Simulation summary

We ran PET-OMAD-S (machine-learned potential) on Ag$_{4}$Br$_{4}$S$_{3}$Sr$_{4}$Te (I4mm, #107) and found that its V/N is 25 Å^3/atom. When Bi2Se2Te (alloy, R-3m) is measured, the band gap is 0.25 eV (ARPES at 10-80 K). We ran N12 on skippenite (Bi$_{2}$Se$_{2}$Te) and found that its theoretical maximum bandgap in the neighbourhood of the Fermi energy is 0.719 eV and its theoretical gap between the highest occupied and lowest unoccupied levels is 0.719 eV. We ran DFT-PBEsol on a neutral Ga-on-In antisite (site 1 of 2) in In2GaBP4 (Pm) (32-atom cell, from the pure elements) and found that its formation enthalpy is -0.6 eV. We ran DFT-PBEsol on a (1 1 0)-oriented surface of Cu$_{2}$GeTe$_{4}$Tl$_{2}$ (Fmm2, #42) (8.3 Å slab) and found that its ionization energy is 4.9 eV. When a neutral Sn-on-Ge antisite (Sn$_{Ge}$) (site 1 of 2) in Ge$_{2}$HfO$_{8}$Sn (Imm2, #44) (vs. pure elements, 36 atoms/cell) is calculated with rev-vdW-DF2 (remark: doubtful: it includes the strain energy of another functional's geometry), the formation enthalpy is 0.6 eV. When substitutional Mg on the Mn site (Mg$_{Mn}$) in Cu$_{4}$MnPd (F$\bar{4}$3m, #216) (sublattice concentration 1/4) is calculated with PET-OMat-S (machine-learned potential), the substitutional energy is -0.9 eV. When a (1 1 0)-oriented surface of K$_{2}$Pd$_{3}$Te$_{4}$ (Fmmm, #69) (11.4 Å slab) is calculated with TASK (remark: doubtful), the work function is 4.0 eV. We ran hybrid DFT (HSE06) on Pd substituting for Cu (site 1 of 4) in NiCu4Al2 (R3m) (25% Pd) and found that its D(E) averaged from about 0.4 eV below to about 0.4 eV above E$_{F}$ is 0.286 states/eV per atom.